DFT (r2SCAN) predicts that wurtzite MgO (space group P63mc, no. 186) has a volume of 11.7 Å³ per atom. When MgO (Fm-3m) is measured, the volume is 9.34 Å³/atom (diffraction).

PET-MAD-S 1.6 (machine-learned potential) predicts that ordered In0.25Ga0.5Al0.25As (space group R3m, no. 160) ([0001] axis strained uniaxially by -1%) has a volume of 24.1 Å³ per atom.

SCAN gives AlB2-type TaB2 a volume of 9.0 Å³ per atom. In experiments on it, the volume is 8.81 Å³/atom (diffraction).

DFT (PBE) gives BaZrTe3 (space group P63/mmc, no. 194) a volume of 35.0 Å³ per atom.

DFT (r2SCAN) gives zinc-blende BN (+1% biaxial strain parallel to (001)) a volume of 6.0 Å³ per atom. In the lab, unstrained BN (F-43m) shows a volume of 5.91 Å³/atom (diffraction).

DFT (r2SCAN) gives B2 W0.5Mo0.5 (space group Pm-3m, no. 221) ([111] axis strained uniaxially by -1.5%) a volume of 15.6 Å³ per atom.

MACE-MPA-0 (machine-learned potential) gives LaPbAlNbO6 (space group P4/nmm) a volume of 12.6 Å³ per atom.

rev-vdW-DF2 predicts that MoN (space group I4/mmm) has a volume of 11.6 Å³ per atom. Measurements on MoN (P63mc) find a volume of 10.01 Å³/atom (diffraction).

non-SCC DFTB (tight binding) predicts that SiO2 (space group Cc, no. 9) has a volume of 14.3 Å³ per atom. In experiments on it, the volume is 14.65 Å³/atom (diffraction).

r2SCAN+rVV10 predicts that Ge2SeCTe5 (space group P3m1, no. 156) has a volume of 25.0 Å³ per atom.

DFT (PBE) gives Rb2PbO3 (space group Cmc21, no. 36) (-3% biaxial strain parallel to (001)) a volume of 20.3 Å³ per atom. Experiment gives unstrained Rb2PbO3 (Cmc21) a volume of 20.34 Å³/atom (diffraction).

optB88-vdW predicts that CoCu (space group P3m1, no. 156) (+0.75% biaxial strain parallel to (0001)) has a volume of 11.4 Å³ per atom.